| Compound | Space group | expt. | Functional | Volume [Å³ per atom] |
|---|---|---|---|---|
| LaRh2Sn | P63/mmc | - | r2SCAN meta-GGA | 21.1 |
| TlO(OH) | Pmn21 | - | r2SCAN meta-GGA | 11.3 |
| Mn2Rh6B | Fm-3m | - | r2SCAN meta-GGA | 13.4 |
| Ac2Ti2O5S2 | I4/mmm | - | r2SCAN meta-GGA | 17.1 |
| K3Np2HfS6 | C2/m | - | r²SCAN+rVV10 | 24.9 |
| BaMg2V2O8 | I41/acd | volume = 12.55 Å³/atom (diffraction) | r2SCAN meta-GGA | 12.5 |
| Pd8Al2Te | C2/m | - | r2SCAN meta-GGA | 15.7 |
| Mn2Co3IrGa2 | P-4m2 | - | r2SCAN meta-GGA | 12.2 |
| Ta5GaSi2 | I4/mcm | - | r2SCAN meta-GGA | 16.1 |
| Mg2Ag8Zn | Imm2 | - | r2SCAN meta-GGA | 17.7 |
| ZrCu3 | Pmmn | - | r2SCAN meta-GGA | 14.2 |
| HfTiFe2 | Fm-3m | - | r2SCAN meta-GGA | 14.0 |
| Pb2Cu(BO3)2 | P21/c | - | r²SCAN+U | 12.7 |
| Fr2NaAt | P4/mmm | - | r²SCAN+rVV10 | 61.7 |
| ScTaNi2Sn2 | Pmn21 | - | r2SCAN meta-GGA | 18.2 |
| ScMo5 | C2/m | - | r2SCAN meta-GGA | 16.2 |
| Ba2ThRuO6 | C2/m | - | r2SCAN meta-GGA | 15.5 |
| BaSCl | Immm | - | r²SCAN+rVV10 | 31.9 |
| V7Al | R-3m | - | r2SCAN meta-GGA | 13.6 |
| InPuSnCl6 | P42nm | - | r²SCAN+U | 33.8 |
| BaDyFe4O7 | P21 | - | r²SCAN+U | 13.9 |
| BaPd2SnAs | P4/nmm | - | r2SCAN meta-GGA | 22.5 |
| RaThBi2 | R-3m | - | r²SCAN+rVV10 | 40.7 |
| Ca2Zn2In | Immm | - | r2SCAN meta-GGA | 24.2 |